First-principles data

According to HSE, the lithium copper aluminum selenide LiCuAl2Se4 [#82] has an average volume per atom of 22.4 A^3/atom. According to r²SCAN, cubic BaPbO3 [#221] has a volumetric mass density of 8.243 g/cm3, a ⟨d_NN⟩ of 2.324 angstrom, a unit cell dimension a of 4.292 angstrom and a mean interatomic distance between lead and its 6 nearest neighbouring atoms of 2.146 angstrom. When BaPbO3 (Pm-3m) is measured, the density is 8.3 g/cm³ (perovskite) and a = 4.273 Å (cubic perovskite). At the PET-OMat-S (machine-learned potential) level, the hafnium zirconium cadmium carbide HfZrCdC [#38] (1 + 1 superlattice) shows an E_form of -0.60 eV/atom. At the PET-OMat-S (machine-learned potential) level, alpha-VIr [Cmmm] shows an E_form of -0.52 eV/atom. According to r²SCAN, zinc-blende HgSe [#216] has an arithmetic mean of the Voigt and Reuss shear moduli of 13.71 GPa, a Hill-averaged Young's modulus of 37.68 GPa, a C11 of 59.39 GPa, a C12 of 45.17 GPa, a C44 of 21.24 GPa and a polycrystalline Poisson's ratio ν (Hill average) of 0.374. In experiments on it, the shear modulus is 14.8 GPa (isotropic average of measured elastic constants), the C11 is 61 GPa (cubic), the C12 is 51 GPa (single crystal), the C44 is 22.01 GPa (300 K, 10 MHz ultrasonic pulse-echo) and the Poisson's ratio is 0.361 (isotropic average of measured elastic constants). According to LDA, Zr2TeSeS2 [#10] (2 + 2 superlattice) has a calculated bandgap energy of 0.00 eV. At the r²SCAN level, Ta2Pd intermetallic [#140] shows an E_form of -0.09 eV/atom. At the LDA level, NiAs-type TiSe [#194] shows a N(E) within ~0.4 eV of E_F of 0.593 states/eV per atom. At the LAK level, the vanadium tin oxide VSnO4 [#65] (1 + 1 superlattice) shows a largest local spin magnetic moment μ_spin of 1.030 μ_B. According to MACE-MPA-0 (machine-learned potential), Cr4Mn6AlIn intermetallic [#123] (1 + 1 superlattice) has an E_form of -0.03 eV/atom. According to GGA-PBEsol, the vanadium cobalt nickel silicide VCoNiSi3 [#160] (remark: doubtful) has an effective mass of electrons of 3.25 mₑ. At the GGA-PBEsol level, HfTe2 [P63mc] shows a N(E) within ~0.4 eV of E_F of 0.312 states/eV per atom. At the HSE06+BSE level, BaHOBr [#186] shows a n(589 nm) with excitonic effects of 1.883. According to r²SCAN, ordered Sr0.5Ca0.5F2 [#129] (4 + 4 superlattice) has an average volume per atom of 14.8 A^3/atom. According to GGA-PBEsol, Ti3Mn3O [P31m] (1 + 1 superlattice) has a calculated bandgap energy of 0.00 eV. According to LDA, TiIrRhZn [F-43m] (remark: doubtful: the average over energy may be far from the value at the Fermi level itself, and can even change the other way) has a N(E) within ~0.4 eV of E_F of 0.276 states/eV per atom. At the PBEsol+DMFT level, the titanium nitride TiN [#189] shows a calculated bandgap energy of 0.00 eV. Experiment gives TiN (rock-salt (B1), Fm-3m) a band gap of 0 eV (a metal, no gap). At the vdW-DF-cx level, PuGa2 intermetallic [#191] (remark: doubtful: it includes the strain energy of another functional's geometry) shows an E_form of -0.48 eV/atom. In experiments on it, the formation enthalpy is -189.9 kJ/mol (solution calorimetry). At the HSE level, AlGaS2Te [#44] (1 + 1 superlattice) (remark: doubtful: two programs disagree under PBEsol) shows a ⟨d_NN⟩ of 2.344 angstrom and a c-axis length of 10.22 angstrom. According to GGA-PBEsol, the scandium aluminum gallium nitride Sc2AlGaN4 [#6] (1 + 1 superlattice) has a mean electronic dielectric constant ε_∞ of 6.205, a photon energy at which the absorption coefficient reaches 10 μm⁻¹ of 3.700 eV, a reflectance (589 nm) of 21.28 %, a 589 nm refractive index of 2.712, an extinction coefficient at 589 nm of 0.000 and a 193 nm refractive index of 2.243. At the GGA-PBEsol level, NaSrSb [F-43m] shows an incompressibility of 26 GPa. At the PET-MAD-S 1.6 (machine-learned potential) level, RhAuIn4 intermetallic [#123] shows an arithmetic mean of the Voigt and Reuss shear moduli of 19.01 GPa, a Hill-averaged Young's modulus of 52.85 GPa, a C11 of 102.9 GPa, a C12 of 68.70 GPa, a C13 of 67.52 GPa and a C33 of 105.6 GPa. According to PET-MAD-S 1.6 (machine-learned potential), the barium mercury germanide BaHgGe [#194] has an E_form of -0.62 eV/atom. At the PET-OMat-S (machine-learned potential) level, NbTiWCo [P4mm] shows a C44 of 45.32 GPa, a largest normal-mode wavenumber at the simulation cell's Brillouin-zone center of 293.6 cm-1, a polycrystalline Poisson's ratio ν (Hill average) of 0.359, a polycrystalline longitudinal sound velocity of 4.992 km/s, a speed of sound (shear waves, polycrystal) of 2.339 km/s and a Debye temperature from elastic wave velocities of 315.8 K.